DFT results

## Mg2CdZnTe4 (space group Pmm2)
WC results
remark: doubtful: it includes the strain energy of another functional's geometry
formation enthalpy: -0.60 eV/atom

## zinc-blende GaSb (space group F-43m), +1.2% biaxial strain in the (111) plane
DFT (LDA) results
V/N: 28.7 Å³/atom

## ordered PbSe₀.₅Te₀.₅ (space group P4/nmm)
DFT (LDA) results
remark: without LO-TO splitting
top zone-centre optical mode: 126 cm⁻¹

## Lu₂ScInO (space group P4/mmm)
MACE-MPA-0 (machine-learned potential) results
lowest optical phonon frequency at Γ (imaginary shown as negative): 71.86 cm⁻¹

## ScSbSe (space group P4/nmm)
DFT (r2SCAN) results
lowest optical phonon frequency at Γ (imaginary shown as negative): 48.27 cm⁻¹

## TiMoPt₆ (space group P4/mmm)
DFT-PBEsol results
formation enthalpy: -0.49 eV/atom

## CuAg₇Ge (space group Imm2)
SevenNet-0 (machine-learned potential) results
V/N: 17.4 Å³/atom

## Ag₄OSe (space group P4mm)
DFT-PBEsol results
calculated energy band gap: 0.24 eV

## YbCd₂Sb₂ (space group P-3m1)
DFT (r2SCAN) results
unit cell dimension a: 4.683 angstrom
c lattice constant: 7.488 angstrom
ρ: 7.488 g/cm3
⟨d_NN⟩: 2.952 angstrom
measured: a = 4.651 Å (single crystal, single-crystal X-ray diffraction)

## LiHfPtAl (space group F-43m)
MACE-MPA-0 (machine-learned potential) results
B_0: 164 GPa

## ZrTi₂S₃Se₃ (space group P3m1)
DFT (r2SCAN) results
density of states within about 0.2 eV of the Fermi energy: 0.179 states/eV per atom

## Rb₃WO₃F₃ (space group R3)
CHGNet 0.3.0 (machine-learned potential) results
B_0: 24 GPa

## Pb₂Sn₂Te₃Se (space group Cm)
hybrid DFT (HSE06) results
calculated energy band gap: 0.69 eV

## YNi₃Al₄ (space group Im-3m)
hybrid DFT (HSE06) results
remark: doubtful: it includes the strain energy of another functional's geometry
enthalpy of mixing ΔH_mix from the Pm-3m end members YAl and NiAl: 605.5 meV atom⁻¹

## Mo3W5 (space group Cmmm)
SCAN+rVV10 results
density of states within about 0.2 eV of the Fermi energy: 0.413 states/eV per atom

## ZrNi₆Al (space group P4/mmm)
DFT-PBEsol results
remark: without LO-TO splitting
top zone-centre optical mode: 337 cm⁻¹